First-principles data

HSE06@PBE run on AlNbO4 (space group P2/c) finished: theoretical smallest direct gap = 5.385 eV
optB86b-vdW run on TlGaSeTe (space group Fmmm, #69), uniaxial [100] strain of +0.8% finished: theoretical smallest direct gap = 0.329 eV
DFT (PBE) run on NaHS (space group P21/m), +3.6% shear strain between [001] and [010] finished: theoretical smallest direct gap = 3.244 eV
HSE06@PBE run on AlGa2P3 (space group Imm2, #44) finished: theoretical smallest direct gap = 2.687 eV
DFT (PBE) run on rock-salt LiBr (space group Fm-3m) finished: theoretical smallest direct gap = 4.811 eV [lab value: band gap 7.9 eV]
GW (G0W0@PBE) run on TlI (space group F-43m, #216) finished: theoretical smallest direct gap = 4.236 eV [lab value: TlI (Cmcm): band gap 2.8 eV]
PBE+D3(BJ) run on hexagonal CdSe finished: theoretical smallest direct gap = 0.601 eV [lab value: band gap 1.74 eV (α, 298 K)]
GW (G0W0@PBE) run on Hf3ZrO8 (space group P1) finished: theoretical smallest direct gap = 6.015 eV
revPBE+D3 run on BiSbSe2Te (space group R3m), -0.75% biaxial strain in the (0001) plane finished: theoretical smallest direct gap = 0.432 eV [lab value: unstrained BiSbSe2Te (alloy, R-3m): band gap 0.26 eV (5 K, onset of infrared transmittance)]
MS2 run on Mo2S3Te (space group P3m1, #156), uniaxial [0001] strain of -0.75% finished: theoretical smallest direct gap = 0.908 eV
DFT-LDA run on GeSiO4 (space group Cmmm, #65) finished: theoretical smallest direct gap = 3.217 eV
RPBE run on TlAsF6 (space group R-3, #148) finished: theoretical smallest direct gap = 4.613 eV
DFT (PBEsol) run on CuPt-ordered InGaP2 (space group R3m, #160), uniaxial [0001] strain of +1% finished: theoretical smallest direct gap = 0.615 eV [lab value: unstrained Ga0.5In0.5P (CuPt-ordered, R3m): band gap 1.85 eV (298 K, ordered alloy, smallest gap observed)]
PBE0@PBE run on InGa2N3 (space group R3), -2.4% biaxial strain in the (0001) plane finished: theoretical smallest direct gap = 2.440 eV
HSE06@PBE run on 2H-SiC (space group P63mc, #186), biaxial ε∥ = -2%, (0001) plane finished: theoretical smallest direct gap = 5.359 eV [lab value: unstrained SiC (cubic, F-43m): smallest direct gap 6.0 eV (300 K)]
r2SCAN meta-GGA run on Ge9Si (space group I-4m2, #119) finished: theoretical smallest direct gap = 0.623 eV
SCAN run on layered perovskite Sr2Nb2O7 (space group Cmc21, #36) finished: theoretical smallest direct gap = 3.217 eV [lab value: band gap 3.9 eV (layered perovskite)]
HSE06@PBE run on Mg3SSeTe (space group P3m1, #156) finished: theoretical smallest direct gap = 2.169 eV
PBE0 run on ScIn3O6 (space group R3), +0.8% biaxial strain in the (0001) plane finished: theoretical smallest direct gap = 4.253 eV
vdW-DF-C09 run on KLaHfSnO6 (space group P4mm), +3.6% biaxial strain in the (001) plane finished: theoretical smallest direct gap = 2.786 eV
DFT (PBEsol) run on TaNb2VO10 (space group Pm, #6), uniaxial [010] strain of -2% finished: theoretical smallest direct gap = 1.795 eV
SCAN run on MoTe2, free-standing 2D crystal finished: theoretical smallest direct gap = 1.241 eV
HSE06@PBE run on Bi2Te3, free-standing 2D crystal, uniaxial strain εxx = +1%, x ∥ shortest lattice vector finished: theoretical smallest direct gap = 1.805 eV
HSE06@PBE run on CaHBO3 (space group P21/c, #14) finished: theoretical smallest direct gap = 6.674 eV
PBEsol0 run on ScGe2SbTe5 (space group P3m1, #156), +1% equibiaxial strain in (0001), other strain components zero finished: theoretical smallest direct gap = 1.314 eV
DFT (PBE) run on M'-YTaO4 (space group P2/c, #13) finished: theoretical smallest direct gap = 4.464 eV [lab value: YTaO4 (C2/c): band gap 5.0 eV (transmittance)]
HSE06 hybrid DFT run on wurtzite AlP finished: theoretical smallest direct gap = 3.230 eV [lab value: AlP (F-43m): smallest direct gap 3.6 eV (298 K)]
HSE06@PBE run on Cs2SnBr6 (space group Fm-3m) finished: theoretical smallest direct gap = 2.478 eV
DFT (PBE) run on TaNbO5 (space group P21/m, #11), applied [100]–[010] shear of +2.25% finished: theoretical smallest direct gap = 2.781 eV
HSE06@PBE run on KHAs2O6 (space group P21/c), +3.6% biaxial strain in the (100) plane finished: theoretical smallest direct gap = 4.453 eV
GLLB-SC run on GeSi3 (space group P3m1, #156), +2.4% equibiaxial strain in (0001), other strain components zero finished: theoretical smallest direct gap = 0.812 eV
DFT (PBEsol) run on ZnLu2S4, free-standing 2D crystal (remark: doubtful: the smearing may have much effect on the result) finished: theoretical smallest direct gap = 0.261 eV